Formula & Symmetry & Case & Method & Remark & Result & expt. \\
\hline
hexagonal SnCdSe2 (tin cadmium selenide) & P-6m2 & constrained to the SnHgSe2 lattice & LDA & doubtful & electronic DOS in a window of about ±0.2 eV centered on the Fermi energy 0.056 states/eV per atom & - \\
rock-salt HfC & Fm-3m & +3.38% [001]/[110] shear strain & r²SCAN & - & electronic DOS in a window of about ±0.2 eV centered on the Fermi energy 0.124 states/eV per atom; strain energy E_s 8.547 meV per atom; shear stress τ 6.485 GPa & - \\
trigonal ordered PtSSe0.5Te0.5 & P3m1 & - & r²SCAN+D3(BJ) & - & electronic DOS in a window of about ±0.2 eV centered on the Fermi energy 0.586 states/eV per atom & - \\
rhombohedral Co2PI & R-3m & constrained to the Fe2PI lattice & PBEsol & - & electronic DOS in a window of about ±0.2 eV centered on the Fermi energy 0.712 states/eV per atom; average electron speed at the Fermi level 2.479 10⁵ m/s & - \\
hexagonal ZrMoN2 (zirconium molybdenum nitride) & P-6m2 & +1.5% [1-100]/[11-20] shear strain & RPBE & - & electronic DOS in a window of about ±0.2 eV centered on the Fermi energy 0.527 states/eV per atom & - \\
CoAl3 & Pm-3m & -2.4% uniaxial strain along [111] & WC & - & electronic DOS in a window of about ±0.2 eV centered on the Fermi energy 0.371 states/eV per atom & - \\
hexagonal HfReS2Se2 & P-6m2 & +2.4% (0001) biaxial strain & PBE+D3(BJ) & - & electronic DOS in a window of about ±0.2 eV centered on the Fermi energy 0.403 states/eV per atom & - \\
Ta2MoTiSi4 & Pmm2 & - & PBEsol & - & electronic DOS in a window of about ±0.2 eV centered on the Fermi energy 0.428 states/eV per atom & - \\
rhombohedral SnSSe & R3m & - & PBE+D3(BJ) & - & electronic DOS in a window of about ±0.2 eV centered on the Fermi energy 0.255 states/eV per atom; average electron speed at the Fermi level 4.342 10⁵ m/s & - \\
trigonal TiPtSe2Te2 & P-3m1 & P = 2 GPa & LDA & - & electronic DOS in a window of about ±0.2 eV centered on the Fermi energy 0.663 states/eV per atom; maximum local spin moment 0.060 μB & - \\
tetragonal Cr2Fe2C (chromium iron carbide) & P4/mmm & - & vdW-DF & doubtful & electronic DOS in a window of about ±0.2 eV centered on the Fermi energy 0.931 states/eV per atom & - \\
V2GaN & P63/mmc & +2% uniaxial strain along [0001] & PBEsol & - & electronic DOS in a window of about ±0.2 eV centered on the Fermi energy 0.800 states/eV per atom; strain energy E_s 3.020 meV per atom; longitudinal stress in uniaxial tension (+) or compression (−) 4.119 GPa & - \\
tetragonal Sr2ZrRuO6 (strontium zirconium ruthenium oxide) & I4/m & -1.5% (001) biaxial strain & r²SCAN & doubtful: the average over energy may be far from the value at the Fermi level itself, and can even change the other way & electronic DOS in a window of about ±0.2 eV centered on the Fermi energy 0.276 states/eV per atom & - \\
trigonal FeNi2O3 (iron nickel oxide) & P-3m1 & +1.6% (10-10) biaxial strain & r²SCAN+rVV10 & not the ground state & electronic DOS in a window of about ±0.2 eV centered on the Fermi energy 0.436 states/eV per atom; spin polarization near E_F -100 %; maximum local spin moment 3.737 μB & - \\
monoclinic SnMoSe4 (tin molybdenum selenide) & P2/m & - & LDA & - & electronic DOS in a window of about ±0.2 eV centered on the Fermi energy 0.525 states/eV per atom; Voigt–Reuss–Hill shear modulus 28.25 GPa; aggregate Young's modulus Y (VRH) 71.32 GPa & - \\
tetragonal TaVS5 (tantalum vanadium sulfide) & I4mm & constrained to the TaNbS5 lattice & PBE & - & electronic DOS in a window of about ±0.2 eV centered on the Fermi energy 0.548 states/eV per atom; spin polarization near E_F 42.30 %; maximum local spin moment 0.823 μB & - \\
tetragonal NdZn2Si2 (neodymium zinc silicide) & I4/mmm & P = 8 GPa & r²SCAN & - & electronic DOS in a window of about ±0.2 eV centered on the Fermi energy 0.725 states/eV per atom; spin polarization near E_F 48.84 %; maximum local spin moment 2.916 μB & - \\
cubic Ru-Ni-Ga compound RuNi2Ga & Fm-3m & - & LAK & - & electronic DOS in a window of about ±0.2 eV centered on the Fermi energy 0.670 states/eV per atom; average electron speed at the Fermi level 4.224 10⁵ m/s; spin polarization near E_F -43.85 %; maximum local spin moment 1.783 μB & - \\
tetragonal Sr2ZrNbO6 (strontium zirconium niobium oxide) & P4/mmm & P = 8 GPa & PBE & - & electronic DOS in a window of about ±0.2 eV centered on the Fermi energy 0.213 states/eV per atom & - \\
orthorhombic ordered W0.75Mo0.25C & Imm2 & +1.5% [100] uniaxial strain & PBEsol & - & electronic DOS in a window of about ±0.2 eV centered on the Fermi energy 0.166 states/eV per atom; strain energy E_s 3.903 meV per atom; longitudinal stress in uniaxial tension (+) or compression (−) 8.860 GPa & - \\
NiPb3P4 & I-42m & -2% biaxial strain in the (100) plane & LDA & - & electronic DOS in a window of about ±0.2 eV centered on the Fermi energy 0.174 states/eV per atom; strain energy E_s 4.964 meV per atom; average in-plane normal stress (+ tensile, − compressive) -1.754 GPa & - \\
monoclinic TaTiSiGe & Pm & - & PBE & - & electronic DOS in a window of about ±0.2 eV centered on the Fermi energy 0.524 states/eV per atom & - \\
trigonal WVS2Se2 & P3m1 & - & rev-vdW-DF2 & - & electronic DOS in a window of about ±0.2 eV centered on the Fermi energy 0.321 states/eV per atom; spin polarization near E_F -36.41 %; maximum local spin moment 0.717 μB & - \\
SiC & P3m1 & at 0.5 GPa & LDA & - & electronic DOS in a window of about ±0.2 eV centered on the Fermi energy 0.192 states/eV per atom & - \\
bct Sn & I4/mmm & - & PBEsol & - & electronic DOS in a window of about ±0.2 eV centered on the Fermi energy 0.541 states/eV per atom; average electron speed at the Fermi level 15.01 10⁵ m/s & - \\
tetragonal ordered W0.5Mo0.5O3 & P4/mmm & P = 2.5 GPa & TPSS & - & electronic DOS in a window of about ±0.2 eV centered on the Fermi energy 0.062 states/eV per atom & - \\
cubic VH2 (vanadium hydride) & Fm-3m & constrained to the TiH2 lattice & PBEsol & doubtful: the average over energy may be far from the value at the Fermi level itself, and can even change the other way & electronic DOS in a window of about ±0.2 eV centered on the Fermi energy 0.562 states/eV per atom & - \\
CsCl-type LiPb & - & - & PBEsol & - & electronic DOS in a window of about ±0.2 eV centered on the Fermi energy 0.335 states/eV per atom; average electron speed at the Fermi level 14.26 10⁵ m/s & - \\
RuNiGe4 & R-3m & - & r²SCAN & - & electronic DOS in a window of about ±0.2 eV centered on the Fermi energy 0.438 states/eV per atom & - \\
gamma′-Ni3Al & - & - & PW91 & - & electronic DOS in a window of about ±0.2 eV centered on the Fermi energy 0.831 states/eV per atom; average electron speed at the Fermi level 2.492 10⁵ m/s; spin polarization near E_F -47.39 %; maximum local spin moment 0.258 μB & ordered moment = 0.075 μB (cubic Cu3Au type (L1_2), for Ni, magnetisation) \\
NiAl5 & C2/m & - & PBEsol & - & electronic DOS in a window of about ±0.2 eV centered on the Fermi energy 0.388 states/eV per atom & - \\
tetragonal In-Bi compound InBi & P4/nmm & +2.4% [001] uniaxial strain, lateral dimensions fixed & PBE+D3(BJ) & - & electronic DOS in a window of about ±0.2 eV centered on the Fermi energy 0.280 states/eV per atom; strain energy E_s 2.418 meV per atom; longitudinal stress in uniaxial tension (+) or compression (−) 1.011 GPa & - \\